First-principles data

trigonal CaMg₂P₂ (space group P-3m1, no. 164)
functional: PET-MAD-S 1.6 (machine-learned potential)
bulk modulus: 56 GPa

TiFeO3 (space group Amm2)
functional: r2SCAN meta-GGA
largest spin moment on one atom: 3.533 μB
lab value: TiFeO3 (ilmenite, R-3): ordered moment = 4 μB (for Fe)

tetragonal B₃N₂P (space group I-4m2, no. 119), uniaxial strain ∥ [110]: -0.8%
functional: DFT-LDA
computed band gap: 1.2 eV

rhombohedral B₂NP (space group R3m, no. 160)
functional: SevenNet-l3i5 (machine-learned potential)
formation energy: -0.4 eV/atom

orthorhombic YTeI (space group Pmmn, no. 59)
functional: r²SCAN+D3(BJ)
remark: doubtful
mean electron effective mass: 0.80 m_e

K2SrCd2S4 (space group C2/m)
functional: DFT (PBEsol)
remark: without LO-TO splitting
highest zone-center phonon frequency: 297 cm-1

tetragonal PtCu₂Al (space group P4/mmm, no. 123)
functional: DFT (PBEsol)
phonon-limited resistivity at 300 K: 10 μΩ cm

orthorhombic Y₂RuNiZn (space group Imm2, no. 44), +2% biaxial strain parallel to (001), zero out-of-plane strain
functional: rev-vdW-DF2
density of states within about 0.2 eV of the Fermi level: 0.696 states/eV per atom

rhombohedral InGa₅Sb₆ (space group R3, no. 146)
functional: DFT (PBEsol)
volume: 29 Å³/atom

tetragonal YScInN₃ (space group I4mm, no. 107), +1.6% biaxial strain parallel to (001), zero out-of-plane strain
functional: HSE06 hybrid DFT
computed band gap: 1.8 eV

trigonal Nb₂WVC₄ (space group P3m1, no. 156)
functional: DFT (PBEsol)
formation energy: -0.2 eV/atom

Mg3V2O8 (space group Cmce), +1.5% biaxial strain in the (100) plane
functional: DFT (PBEsol)
energy relative to the unstrained cell: 3.630 meV/atom
mean in-plane stress, positive in tension: 3.466 GPa

monoclinic Sn₂W₂S₃Se₅ (space group Pm, no. 6)
functional: rVV10
computed band gap: 0.0 eV

orthorhombic SrSn₂Se₃ (space group Immm, no. 71)
functional: r2SCAN meta-GGA
lattice constant a: 4.334 Å
lattice constant b: 6.110 Å
lattice constant c: 13.02 Å
density: 5.412 g/cm³
mean distance to the nearest neighbour: 3.039 Å
mean distance from Sr to its 6 nearest neighbours: 3.092 Å

RbNaZn2P2 (space group P4mm)
functional: MS1
mean electron effective mass: 0.19 m_e

tetragonal Sc₂RuIn (space group P4/mmm, no. 123), at p = 4.5 GPa
functional: PET-OMAD-S (machine-learned potential)
remark: without LO-TO splitting
highest zone-center phonon frequency: 308 cm-1

tetragonal Cd₄SSe₂Te (space group P-4m2, no. 115), at p = 4 GPa
functional: DFT (PBEsol)
lowest optical phonon at the zone centre (negative if imaginary): 19.24 cm⁻¹

Cu2C (space group Fm-3m)
functional: HSE06 hybrid DFT
volume: 10 Å³/atom

hexagonal boron nitride, uniaxial strain ∥ [1-100]: -0.75%
functional: HSE06 hybrid DFT
computed smallest direct gap: 6.044 eV
lab value: BN (hexagonal (h-BN), P63/mmc): smallest direct gap = 6.45 eV (film, doped, 300 K, photocurrent excitation spectroscopy)

γ′-trinickel aluminide (space group Pm-3m, no. 221), +3.6% biaxial strain parallel to (110), zero out-of-plane strain
functional: SevenNet-l3i5 (machine-learned potential)
remark: without LO-TO splitting
highest zone-center phonon frequency: 285 cm-1

wurtzite aluminum antimonide, biaxially strained by -2.25% in the (0001) plane
functional: DFT (PBEsol)
remark: without LO-TO splitting
highest zone-center phonon frequency: 329 cm-1
lab value: unstrained AlSb (F-43m): highest zone-centre phonon = 319 cm⁻¹ (infrared reststrahlen reflectivity)

cubic niobium monoxide (NbO) (space group Pm-3m, no. 221), uniaxial strain ∥ [111]: +1%
functional: OFR2
density of states within about 0.2 eV of the Fermi level: 0.364 states/eV per atom
energy relative to the unstrained cell: 1.064 meV/atom
uniaxial stress, positive in tension: 2.952 GPa

Mg3BN3 (space group P4/mmm)
functional: r2SCAN meta-GGA
lattice constant a: 3.077 Å
lattice constant c: 7.846 Å
density: 2.810 g/cm³
mean distance to the nearest neighbour: 1.749 Å
shortest distance from Mg to its first shell of neighbours: 2.016 Å
longest distance from Mg to its first shell of neighbours: 2.248 Å
lab value: Mg3BN3 (tetragonal, high-pressure phase): density = 2.8 g/cm³ (calculated from lattice parameters)

hexagonal AgCuGa₂O₄ (space group P-6m2, no. 187)
functional: HSE06 hybrid DFT
volume: 12 Å³/atom

tetragonal CaMnRhP₂ (space group I-4m2, no. 119), uniaxial strain ∥ [100]: -0.5%
functional: MACE-MPA-0 (machine-learned potential)
lowest optical phonon at the zone centre (negative if imaginary): 143.8 cm⁻¹

hexagonal Sc₃Sn (space group P6₃/mmc, no. 194)
functional: r2SCAN meta-GGA
lattice constant a: 6.421 Å
lattice constant c: 5.108 Å
density: 4.618 g/cm³
mean distance to the nearest neighbour: 3.140 Å

trigonal Rb₃HCl₂ (space group P-3m1, no. 164)
functional: PET-MAD-S 1.6+D3(BJ) (machine-learned potential)
shear modulus (Hill average): 8.61 GPa
Young's modulus (Hill average): 21.63 GPa
elastic constant C11: 25.62 GPa
elastic constant C12: 7.88 GPa
elastic constant C13: 11.63 GPa
elastic constant C33: 19.62 GPa

tetragonal CsCd₄P₂As (space group P4/mmm, no. 123)
functional: SG4
volume: 26 Å³/atom

rhombohedral MgZnSSe (space group R3m, no. 160), biaxially strained by -1.6% in the (10-10) plane
functional: r2SCAN meta-GGA
energy relative to the unstrained cell: 3.885 meV/atom
mean in-plane stress, positive in tension: -1.670 GPa

monoclinic Cu₂ZnY₂Se₅ (space group Cm, no. 8), cell parameters taken from Cu₂ZnIn₂Se₅
functional: MACE-MPA-0 (machine-learned potential)
remark: without LO-TO splitting
highest zone-center phonon frequency: 233 cm-1

tetragonal TaNbMn₂ (space group P4/mmm, no. 123)
functional: HSE06 hybrid DFT
remark: doubtful: it includes the strain energy of another functional's geometry
formation energy: 0.4 eV/atom

YSF (space group Pnma), -1% biaxial strain in the (001) plane
functional: r²SCAN+D3(BJ)
remark: without LO-TO splitting
highest zone-center phonon frequency: 476 cm-1